Computed values

- ZrTe (P4/nmm): PET-OMAD-S (machine-learned potential) (remark: doubtful: it relaxed to a cell whose proportions differ from the given one's by over 8%) volume 25.8 Å^3/atom; vs measured: ZrTe (P-6m2): volume 23.68 Å³/atom (diffraction)